First-principles data

| Crystal | Symmetry | Case | Method | Remark | Result | experiment |
|---|---|---|---|---|---|---|
| Mo3Ru | Immm | - | SevenNet-l3i5 (machine-learned potential) | without LO-TO splitting | maximum zone-center phonon frequency (no LO-TO splitting) 197 1/cm | - |
| MgBiO3 | R-3 | -2% biaxial strain in the (10-10) plane | HSE06 | - | atomic volume 13.0 A^3/atom | - |
| La2Au3Zn | Pmm2 | - | HSE06 | - | near-Fermi-level density of states (DOS, window half-width ≈ 0.2 eV) 0.583 states/eV per atom | - |
| IrAl₄ | R-3m | - | LDA | - | atomic volume 15.1 A^3/atom | - |
| TiCo₄Ga | F-43m | - | PBEsol+SOC | - | near-Fermi-level density of states (DOS, window half-width ≈ 0.2 eV) 1.374 states/eV per atom; maximum site-projected spin moment 0.953 μB; maximum magnitude of the site-projected orbital moment 0.061 μB | - |
| Pd₃AuInSn | P3m1 | - | PBEsol | - | near-Fermi-level density of states (DOS, window half-width ≈ 0.2 eV) 0.406 states/eV per atom; orientationally averaged unscreened plasma frequency 6.718 eV; intraband plasma frequency ωp (E ∥ ab) 7.052 eV; Drude plasma frequency for light polarized along c 5.993 eV; (ρλ)_avg over directions 9.413 10⁻¹⁶ Ω m²; ab-plane ρ × λ 8.824 10⁻¹⁶ Ω m² | - |
| AlIn₂As₃ | P6₃22 | - | AM05 | - | formation energy per atom -0.05 eV per atom | - |
| KAgMgSeS | P-1 | - | DD-r2SCANH | - | computed VBM–CBM gap 3.86 eV | - |
| AlSBr | C2/m | - | HSE06+D3 | - | atomic volume 27.7 A^3/atom | - |
| NaLiBe₂Sb₂ | P-3m1 | in the unit cell of NaLiBe₂As₂ | PBEsol | - | computed VBM–CBM gap 0.00 eV | - |
| P₂Te₅ | C2/m | in the unit cell of As₂Te₅ | r2SCAN+D3(BJ) | - | lowest ω_opt(Γ) (< 0 if imaginary) 40.62 1/cm | - |
| RbInSe | Cmcm | under uniaxial strain of +1% in the [010] direction | r2SCAN | - | strain energy per atom 0.431 meV/atom; uniaxial stress (tension positive) 0.403 GPa | - |
| Ti₂N₂O | Cmc2₁ | - | r2SCAN | - | formation energy per atom -2.04 eV per atom | - |
| RhCo₅ | P4/mmm | - | PBEsol+DMFT | - | computed VBM–CBM gap 0.00 eV | - |
| Cu₂InGaSe₄ | I-42m | in the unit cell of Cu₂InGaS₄ | HSE06 | - | computed VBM–CBM gap 1.36 eV | - |
| TiNbMo₃ | R3m | - | MACE-MPA-0 (machine-learned potential) | - | formation energy per atom -0.14 eV per atom | - |
| CoRh₃S₈ | R-3m | - | r2SCAN+rVV10 | - | near-Fermi-level density of states (DOS, window half-width ≈ 0.4 eV) 0.800 states/eV per atom; elastic stiffness coefficient c11 112.1 GPa; elastic stiffness coefficient c12 82.82 GPa; elastic stiffness coefficient c13 24.23 GPa; elastic stiffness coefficient c33 83.36 GPa; elastic stiffness coefficient c44 -8.57 GPa | - |
| Hf5In | P-62m | - | PBEsol | - | atomic volume 21.4 A^3/atom | - |
| post-perovskite calcium stannate | - | under uniaxial strain of -1% in the [100] direction | rigid-ion Morse (force field) | - | atomic volume 12.1 A^3/atom | unstrained CaSnO3 (Pm-3m): volume 10.97 Å³/atom (diffraction) |
| CuZnBi | F-43m | on the lattice of CuSnBi | TASK | - | near-Fermi-level density of states (DOS, window half-width ≈ 0.2 eV) 0.339 states/eV per atom; mean Fermi velocity ⟨vF⟩ 9.880 10⁵ m/s | - |
| Ag4Cd2Si2Se7S | Pm | - | HSE06 | - | formation energy per atom -0.50 eV per atom | - |
| Sr₂CoRuFe₂Si₄ | C222 | - | MACE-MPA-0 (machine-learned potential) | - | lowest ω_opt(Γ) (< 0 if imaginary) 104.7 1/cm | - |
| BaCa₂I₆ | R-3m | in the unit cell of BaPb₂I₆ | rVV10 | - | lowest ω_opt(Γ) (< 0 if imaginary) 15.14 1/cm | - |
| indium | I4/mmm | - | r2SCAN | - | ab-plane ρ × λ 7.576 10⁻¹⁶ Ω m²; ρλ along the c-axis 7.245 10⁻¹⁶ Ω m² | - |